We ran r²SCAN on NiZrF₆ in R3̄ (remark: doubtful) and found that its electron effective mass is 1.80 m₀. When PbSi7C2Ge6 in Imm2 (-0.8% uniaxial strain along [001]) is calculated with MACE-MPA-0 (machine-learned potential), the wavenumber of the lowest-lying optical phonon at the Brillouin zone centre (negative if imaginary) is 36.94 cm-1. When ZnPdPtSi₂ in C2 is calculated with PET-OMat-S (machine-learned potential), the volume per atom is 16.4 A^3/atom. When Ga3BN3P in P3m1 is calculated with PBEsol+D3, the volume per atom is 11.5 A^3/atom. We ran r²SCAN on ordered Cs₀.₅K₀.₅LiTe in P3̄m1 and found that its volume per atom is 33.6 A^3/atom. When BaTaNbO₆ in Cm (+0.75% uniaxial strain parallel to [001]) is calculated with HSE06+BSE, the binding energy E_bind of the lowest momentum-direct exciton is 1.146 eV, the energy of the lowest optically active exciton is 4.410 eV and the real part of the complex refractive index at 589 nm with excitonic effects is 2.071. We ran r²SCAN on LaScTa2O8 in C2 (-3% biaxial strain in the (100) plane) and found that its static dielectric constant ε_0 is 27.5. We ran GGA-PBEsol on CoPdCu₂In in P3m1 (remark: not the ground state) and found that its DOS near E_F (about ±0.2 eV) is 1.177 states/eV per atom, its spin polarisation in the vicinity of the Fermi level is -66.53 %, its elastic constant C11 is 168.3 GPa, its elastic constant C12 is 136.0 GPa, its elastic constant C13 is 86.40 GPa and its elastic constant C33 is 216.5 GPa. When ordered In₀.₅Al₂.₅N₂As in R3 (+1.6% equibiaxial strain in (0001)) is calculated with GGA-PBEsol, the volume per atom is 16.1 A^3/atom. When RhAlCl6 in C2 is calculated with HSE06+D3, the wavenumber of the lowest-lying optical phonon at the Brillouin zone centre (negative if imaginary) is 120.7 cm-1. We ran r2SCAN+D3(BJ) on orthorhombic SiS₂ in Ibam and found that its longest center-to-vertex distance in the Si coordination polyhedron is 2.128 Å. We ran HSE on Cd5STe4 in Imm2 and found that its computed minimum direct band gap is 1.335 eV. We ran HSE on In3GaAs4 in P-4m2 (on the lattice of In3GaSb4) (remark: without LO-TO splitting) and found that its ω_max(Γ) is 198 cm-1. We ran PET-OMat-S (machine-learned potential) on ordered Mg₀.₅Zn₀.₅BeS₂ in P4̄2m and found that its VRH shear modulus G is 37.24 GPa, its aggregate Young's modulus Y (VRH) is 95.76 GPa, its elastic constant C11 is 105.7 GPa, its elastic constant C12 is 54.93 GPa, its elastic constant C13 is 57.57 GPa and its elastic constant C33 is 119.8 GPa. When SrSn2S3 in P-3m1 is calculated with r²SCAN, the electron effective mass is 0.25 m₀. When WPt₂Ni in I4/mmm (keeping the TaPt₂Ni lattice) is calculated with HISS, the computed E_gap is 0.00 eV. When ordered Sn₀.₁₂₅Ge₀.₁₂₅Si₀.₇₅ in P3m1 is calculated with GGA-PBEsol, the DOS near E_F (about ±0.2 eV) is 0.103 states/eV per atom. We ran optB88-vdW on LiRhPdZn in F4̄3m and found that its DOS near E_F (about ±0.2 eV) is 0.533 states/eV per atom and its Fermi velocity averaged over the Fermi surface is 5.177 10⁵ m/s. When CaInN in P4/nmm (keeping the SrInN lattice) is calculated with r2SCAN+rVV10, the computed E_gap is 0.00 eV. When ordered InP₀.₅Sb₀.₅ in R3m is calculated with MACE-MPA-0+D3(BJ) (machine-learned potential) (remark: without LO-TO splitting), the ω_max(Γ) is 319 cm-1. When Ag2Cd2In2TeSe5 in P1 is calculated with r²SCAN (remark: doubtful: the gap is so narrow that the bands may be inverted), the orientationally averaged effective hole mass (harmonic average) is 0.126 m₀. We ran PET-MAD-S 1.6 (machine-learned potential) on WTi₅C₃N₃ in P4mm and found that its volume per atom is 9.9 A^3/atom. When Cs₃TeO₄H in P4̄3m is calculated with HSE (remark: without LO-TO splitting), the ω_max(Γ) is 802 cm-1. We ran r²SCAN on NiSi₂ in Fm3̄m (-1.5% equibiaxial strain in (110)) and found that its room-temperature resistivity is 11.4 uOhm cm. Experiment gives unstrained NiSi2 (Fm-3m) a resistivity of 50 μΩ cm (295 K).